The (010) face of HZO (HfZrO₄) (Pmmn) (7.2 Å thick) was studied in HSE06@PBE, where its theoretical lowest direct band-gap energy E_dir equals 5.524 eV.

elpasolite ScKCs₂Cl₆ was studied in PBE, where its formation energy equals -2.13 eV atom⁻¹.

The (110) face of zinc blende tin carbide (F4̄3m) (H-terminated 10.8 Å slab) was studied in PBE, where its ionisation energy equals 4.52 eV.

Within MEAM (force field), Ni₅Pd (P2/m) is found to have a G_VRH of 80.92 GPa, an E_VRH of 212.2 GPa, a Poisson's ratio (Voigt–Reuss–Hill average) of 0.311, a vL (polycrystal) of 5.593 km s⁻¹, an aggregate shear-wave velocity VS of 2.928 km s⁻¹ and an elastic Debye temperature θD of 429.2 K.

An oxygen-on-nitrogen substitution (ON) (next to 2 Al and 4 Ga) in GaAl₂N₃ (I4/mmm) (substituted fraction x = 1/15) was studied in PBEsol, where its theoretical maximum bandgap in the neighbourhood of the Fermi energy equals 2.497 eV and its theoretical E_gap (HOMO-LUMO) equals 0.000 eV. As measured, GaAl2N3 (alloy, P63mc) has a band gap of 4.87 eV (film, optical transmittance and reflectance).

Within PBE+D3(BJ), a sheet of AlVSe4 (P2/m) (1 layer) is found to have a formation energy of -0.49 eV atom⁻¹.

The (110) face of InScN₂ (P4/mmm) (9.1 Å thick) was studied in r2SCAN, where its electron affinity equals 3.50 eV.

The (112̄0) face of moncheite (platinum ditelluride) (10.1 Å thick) was studied in LDA, where its theoretical energy gap equals 0.00 eV. Measurements on PtTe2 (1T monolayer, P-3m1) find a band gap of 0.51 eV (monolayer, film, scanning tunneling spectroscopy).

The (110) face of NiPtRu₂ (P4mm) (5.7 Å thick) was studied in PBE, where its theoretical energy gap equals 0.00 eV.

Within PBEsol, Hf2Ti2C3N (R-3m) is found to have a formation energy of -1.19 eV atom⁻¹.

The (112̄0) face of HfSiC₂ (P3m1) (6.7 Å thick) was studied in PW91, where its electron affinity equals 2.63 eV.

Within LDA, the (11-20) surface of BAlSb2 (R3m) (6.1 Å film) is found to have a vacuum work function of 4.19 eV.

Within LDA, TiZrHf₂O₈ (I4̄) is found to have a ΔH_mix relative to Hf₃TiO₈ (I4̄2m) and Zr₃TiO₈ (I4̄2m) of 0.161 meV/atom.

ZnMgO₂ (Pmc2₁) was studied in GW (G0W0@PBE), where its theoretical energy gap equals 3.65 eV. In the lab, Mg0.5Zn0.5O (alloy) shows a band gap of 4.5 eV (film).

A neutral selenium-site vacancy (VSe) (site 4 of 4) in WSSe (P3m1) (vs. pure elements, 36 atoms/cell) was studied in PET-MAD-S 1.6 (machine-learned potential) (remark: doubtful: it includes the strain energy of another functional's geometry), where its E_form equals 2.83 eV.

Within LDA, CaF2-type platinum dialuminide is found to have an electronic density of states near the Fermi level (within about 0.4 eV) of 0.390 states/eV per atom.

The (112̄0) face of zinc silicon nitride (ZnSiN₂) (R3m) (7.7 Å thick) was studied in PBE (remark: doubtful: it includes the strain energy of another functional's geometry), where its surface energy σ equals 0.99 J m⁻².

The (100) face of HfCaO₂Te (I4mm) (3.8 Å thick) was studied in r2SCAN, where its electron affinity equals 2.51 eV.

Within PBE, a neutral Al vacancy (site 1 of 3) in Be2Al3GaO8 (Pm) (42-atom cell) is found to have a total magnetization of the cell of 3 Bohr magnetons and a maximum local spin moment of 0.780 Bohr magnetons.

Within HSE06@PBE, NaCl-type sodium iodide is found to have a theoretical energy gap of 4.56 eV. In the lab, it shows an optical gap of 5.6 eV (lowest absorption peak).

The (110) face of Pt₂CoFe (Pmmm) (8.7 Å thick) was studied in PBEsol, where its surface energy σ equals 2.04 J m⁻².

Within WC, GaAl₂Tl₃Zn₃O₁₂ (Cm) (remark: doubtful: it includes the strain energy of another functional's geometry) is found to have a ΔH_mix relative to ZnTlGaO₄ (R3m) and ZnTlAlO₄ (R3m) of -2.152 meV/atom.

The (110) surface of zinc-blende GaSb (F-43m) (6.5 Å film) was studied in HSE06, where its ionisation energy equals 4.88 eV. When the (110) surface of GaSb (F-43m) is measured, the ionisation energy is 4.76 eV (single crystal, (110) face, photoelectric threshold).

Within r2SCAN, the (010) face of WHfO₄ (Cmmm) (13.9 Å thick) is found to have an electronic density of states near the Fermi level (within about 0.2 eV) of 0.691 states/eV per atom.